DFT results

crystal	symmetry	system	method	theoretical band gap [eV]	observed
trigonal Hg6S2Se3Te	P3m1	(0001) in-plane biaxial strain of +2%, no out-of-plane cell relaxation	hybrid DFT (HSE06)	0.00	-
alpha-germanium telluride	R3m	-	HSE06@PBE	0.64	optical gap = 0.5 eV
tetragonal ZrPbS	P4/nmm	-	DFT (PBE)	0.00	-
Pb2SnTiO6	P4/mmm	-	HSEsol	2.98	-
zinc blende indium phosphide	F-43m	-	GW (G₀W₀@PBE)	0.89	band gap = 1.42 eV (zincblende, 0 K)
Al3GaO6	R3	-	revTPSS	4.96	Al3GaO6 (alloy, R-3c): band gap = 7.88 eV (film, XPS energy-loss onset)
zinc-blende GaP	F-43m	on the lattice of AlP	PBE0	3.01	unstrained GaP (F-43m): band gap = 2.24 eV (300 K)
tetragonal TiZrO4	P-4m2	-	TPSS	2.54	TiZrO4 (alloy, Pbcn): band gap = 3.65 eV (diffuse reflectance at room temperature)
monoclinic CsLiH4SO5	Cm	-	DFT (r2SCAN)	4.95	-
orthorhombic AgLiTa2S6	Cmmm	at 4.5 gigapascals	DFT (PBEsol)	0.00	-
BaTiO3	Amm2	-2.4% biaxial strain in the (001) plane	DFT (PBE)	2.30	BaTiO3 (P4mm): band gap = 3.3 eV (n-type)
triclinic Al5InAs3P3	P1	+1.2% axial strain in the [100] direction	DFT (PBEsol)	1.34	-
Li2CdSnS4	Pmn21	-	mBJ	3.16	band gap = 3.26 eV (powder, diffuse reflectance)
tetragonal barium copper sulfur fluoride	P4/nmm	lattice parameters set to BaCuSeF values	RPBE	1.57	BaCuSF (P4/nmm): band gap = 3.2 eV (298 K, bulk sample, undoped)
orthorhombic CuBS2	Amm2	-	optB88-vdW	0.00	CuBS2 (I-42d): optical gap = 3.61 eV (at an unstated temperature, by diffuse reflectance, on a powder)
triclinic Si11GeN16	P1	-2% axial strain in the [001] direction	GFN1-xTB (tight binding)	4.23	-
NaMgHBr2	Pmmm	at 0.5 GPa	HSE06@PBE	4.79	-
trigonal Ga5AlN6	P3m1	(0001) in-plane biaxial strain of +2.4%, no out-of-plane cell relaxation	HSE06@PBE	3.11	-
PdNiCu2Sn4	P-3m1	-	DFT (PBEsol)	0.00	-
orthorhombic Nb4Zn3Al6Si3	Pmm2	-	DFT (PBEsol)	0.00	-
orthorhombic BaPbPI	Pmm2	-	HSE06@PBE	0.55	-
orthorhombic sodium magnesium fluoride	Pnma	-	PBEsol0	10.02	-
monoclinic CaGa4O7	C2/c	-	HSE06@PBE	4.18	-
alpha-quartz SiO2	P3221	+2% uniaxial strain along [0001]	GLLB-SC	9.77	unstrained SiO2 (α-quartz, P3121): band gap = 8.9 eV